Computed values

Crystal, Space group, System, expt., Theory, Remark, Result
Tl2BrI, P4/mmm, -, -, PET-OMAD-S (machine-learned potential), -, C44 2.12 GPa
InGa3Te2Se2, P3m1, -, -, PET-OMat-S+D3(BJ) (machine-learned potential), -, compression modulus 29 GPa
CdInTeSe, "P4/mmm, no. 123", uniaxial strain ε = +1.5% along [110], -, PBE+D4, -, volume 26 A^3/atom
NaBeSb, "P63/mmc, no. 194", under biaxial strain of -0.8% in the (0001) plane, -, WC, -, computed energy band gap 0.8 eV
HfVO4, Cmmm, -0.8% uniaxial strain along [100], -, PBE, -, "DOS near EF (about ±0.2 eV) 0.488 states/eV per atom; spin polarization near the Fermi level 100 %; maximum atom-resolved spin moment 1.039 μB; E_strain 0.498 meV/atom; uniaxial stress (+ tensile, − compressive) -2.626 GPa"
MgAg, "Cmcm, no. 63", -, -, r2SCAN, -, DOS near EF (about ±0.2 eV) 0.287 states/eV per atom; average vF 12.20 10⁵ m/s
HfZrO4, "P-421m, no. 113", -, -, PBE0, -, computed minimum direct band gap 6.115 eV
Re3B, "Cmcm, no. 63", -, -, LDA (VWN), -, DOS near EF (about ±0.2 eV) 0.574 states/eV per atom
HfTiN2, "Pmmn, no. 59", -, -, MACE-MPA-0 (machine-learned potential), -, compression modulus 274 GPa
MnFeCoNi, "P2/m, no. 10", under biaxial strain of -0.75% in the (001) plane, -, MACE-MPA-0 (machine-learned potential), -, E_strain 1.243 meV/atom; average in-plane stress (tensile positive) -2.430 GPa
Ga7N2P5, "R3m, no. 160", under biaxial strain of +1% in the (0001) plane, -, PBEsol, -, relative change in the (0001) interplanar spacing -0.462 %
NaLiTe2, "P63/mmc, no. 194", using the NaLiSe2 cell parameters, -, r2SCAN, -, mean nearest-neighbor separation 2.830 Å; mean radius of the first coordination shell around the tellurium site 2.769 Å
Zr3MnNi2Si6, "Immm, no. 71", -, -, PBE, -, cell length a 5.176 Å; cell length b 7.801 Å; unit-cell edge length c 17.18 Å
Cs2SiP2, "Ibam, no. 72", uniaxial strain ε = -1.5% along [010], -, PBEsol, -, longest Si–neighbour distance in the first coordination sphere 2.279 Å; average transverse strain 0.331 %
Na6LiAgS4, C2/m, -2% biaxial strain in the (010) plane, -, PET-OMat-S (machine-learned potential), -, E_strain 3.209 meV/atom; average in-plane stress (tensile positive) -1.112 GPa
FeCoMn2, "F-43m, no. 216", -, -, MEAM (force field), -, volume 12 A^3/atom
PtCoO2, R-3m, -2.25% biaxial strain in the (0001) plane, -, PBE, doubtful, DOS near EF (about ±0.2 eV) 0.229 states/eV per atom; E_strain 15.09 meV/atom
Ba2TiRuO6, "P4/mmm, no. 123", external pressure of 4 GPa, -, PBE, -, volume 13 A^3/atom
Ge3SiO8, "P2, no. 3", -, -, mBJ, -, computed energy band gap 3.9 eV
InVTe4, "P-6m2, no. 187", FM, -, r2SCAN+rVV10, -, DOS near EF (about ±0.4 eV) 0.621 states/eV per atom; spin polarization near the Fermi level 18.82 %; maximum atom-resolved spin moment 1.868 μB
Td-TaIrTe4, -, under biaxial strain of +2% in the (001) plane, -, HSE06, -, computed energy band gap 0.0 eV
Sn2GeC, "Pm, no. 6", -, -, PBEsol, -, DOS near EF (about ±0.4 eV) 0.328 states/eV per atom
Cs2KMnF7, P4/mbm, -, -, PBE+U, -, formation energy per atom -2.9 eV per atom
AuO2F6, P-1, -1% uniaxial strain along [100], "AuO2F6 (P-1): a = 4.935, b = 4.98, c = 5.013 Å (single crystal, 151 K, single-crystal X-ray diffraction, on the paper's own axes)", r2SCAN+D3(BJ), -, cell length a 4.673 Å; cell length b 4.970 Å; unit-cell edge length c 5.093 Å; D_calc 5.078 g cm⁻³; mean nearest-neighbor separation 1.751 Å; shortest Au–neighbor distance in the first coordination shell 1.916 Å
Al2AsSb, "Pmm2, no. 25", -, -, LDA, -, direction-averaged hole mass mh (harmonic mean) 0.188 m₀
GaScN2, "P-6m2, no. 187", -, -, PBEsol, -, computed energy band gap 0.4 eV
AgCuAl, "C2/m, no. 12", "under biaxial strain of +3% in the (001) plane, other dimensions fixed", -, PBEsol, doubtful, E_strain 20.43 meV/atom
stishovite (SiO2), P42/mnm, -, "formation enthalpy -874.4 kJ/mol, or -3.0207 eV/atom (stishovite, 298 K)", WC, -, formation energy per atom -2.7 eV per atom
CdSnPbBr6, "P312, no. 149", external pressure of 8 GPa, -, PET-OMAD-S (machine-learned potential), -, volume 27 A^3/atom
monoclinic GaAlO3, "C2/m, no. 12", -, -, vdW-DF2, -, me* 0.33 m₀
ScAlBi2, "R3m, no. 160", -, -, rSCAN, doubtful: it includes the strain energy of another functional's geometry, formation energy per atom -0.2 eV per atom
Li2PbNP, "P4/mmm, no. 123", -, -, PBE, -, lowest optical phonon frequency at Γ (imaginary shown as negative) -58.02 cm-1